Computed values

| crystal | symmetry | expt. | functional | result |
|---|---|---|---|---|
| La$_2$NH$_3$ | P4$_2$/mcm | - | HSEsol | theoretical E$_g$ (direct) 1.95 eV; density ρ 5.07 g/cc; E$_{hull}$ (compound itself excluded from the hull) 31 meV atom⁻¹ |
| ThNH | F$\bar{4}$3m | - | DD-r2SCANH with spin-orbit coupling | theoretical VBM–CBM gap 3.24 eV |
| CuAs$_4$Br | P$\bar{1}$ | - | r²SCAN | theoretical VBM–CBM gap 0.70 eV |
| CuF4 | Fdd2 | - | r²SCAN | density ρ 4.14 g/cc; E$_{hull}$ (compound itself excluded from the hull) 175 meV atom⁻¹; E$_{coh}$ 2.65 eV/atom |
| FeO | P$\bar{1}$ | FeO (Fm-3m): density 5900 kg/m³, or 5.9 g/cm³ (293 K) | r2SCAN+U | density ρ 2.71 g/cc; E$_{hull}$ (compound itself excluded from the hull) 192 meV atom⁻¹ |
| CsBiF$_4$ | P6$_3$/mmc | - | HSE06 | E$_f$ -2.57 eV/atom |
| Be$_2$(H$_2$PO$_2$)$_3$(OH) | P1 | - | PBE | E$_f$ -1.38 eV/atom |
| Li$_2$Mn$_2$OTe$_2$ | Cmcm | - | r²SCAN | magnetic moment 0.00 μ_B/atom |
| W$_2$Fe$_5$Al$_3$ | I4/m | - | r²SCAN | maximum local magnetic moment 0.89 Bohr magnetons; J$_s$ 0.00 T; modulus of the electron spin polarization P(E$_F$) 0.0 % |
| ScNbCo$_2$ | Fm$\bar{3}$m | - | r²SCAN | magnetic moment 0.51 μ_B/atom |
| BaSr2WO6 | F-43m | - | r²SCAN | cell volume per atom 15.7 A^3/atom |
| NaMnRuBr$_6$ | P312 | - | r2SCAN+U+rVV10 | density ρ 4.78 g/cc |
| LiSiB | F$\bar{4}$3m | - | r²SCAN | shear modulus 143 GPa; E-modulus 308 GPa |
| Na$_2$WO$_4$ | C2/c | Na2WO4 (Fd-3m): volume 13.59 Å³/atom (298 K, diffraction) | PBE | cell volume per atom 13.8 A^3/atom |
| Fe$_8$CH | Immm | - | r²SCAN | density ρ 7.44 g/cc; E$_{hull}$ (compound itself excluded from the hull) 91 meV atom⁻¹; E$_{coh}$ 4.67 eV/atom; DOS at the Fermi level 0.35 per eV per atom |
| BaCaMgTe$_2$Se | Cmcm | - | HSE06 | theoretical VBM–CBM gap 2.28 eV |